How well do first-principles methods describe CsCdInTe3 (C2/c)?

Density. Calculations give 5.12 g/cm³ with r2SCAN+rVV10. In the lab it is 5.195 g/cm³ (monoclinic).

Band gap. Calculations give 1.17 eV with vdW-DF3-opt2, 3.00 eV with r2SCAN0, on the r2SCAN+rVV10 structure, 1.18 eV with BEEF-vdW, 1.19 eV with PBE, 2.71 eV with mTASK, on the r2SCAN+rVV10 structure, 2.34 eV with G₀W₀@r2SCAN, plus r2SCAN's shift by spin-orbit coupling, on the r2SCAN+rVV10 structure, 2.70 eV with PBE0, 2.03 eV with mBJ, on the r2SCAN+rVV10 structure, 2.43 eV with GLLB-SC, on the r2SCAN+rVV10 structure, 1.26 eV with PBEsol, 2.04 eV with HSE06, 2.25 eV with r2SCANh, on the r2SCAN+rVV10 structure, 4.51 eV with CAM-B3LYP, on the r2SCAN+rVV10 structure and 1.68 eV with r2SCAN. Experiment gives 1.78 eV (monoclinic).

Volume. Calculations give 40.89 Å³/atom with SCAN, 40.18 Å³/atom with vdW-DF3-opt2, 42.52 Å³/atom with PBE, 40.14 Å³/atom with r2SCAN+rVV10, 43.61 Å³/atom with BEEF-vdW, 39.82 Å³/atom with vdW-DF-cx, 40.34 Å³/atom with r2SCAN+D3, 41.39 Å³/atom with PBE0, 41.51 Å³/atom with rVV10, 44.82 Å³/atom with revPBE, 41.53 Å³/atom with HSE06, 40.77 Å³/atom with r2SCAN0, 39.62 Å³/atom with PBEsol and 41.39 Å³/atom with r2SCAN. Experiment gives 39.58 Å³/atom (293 K, diffraction).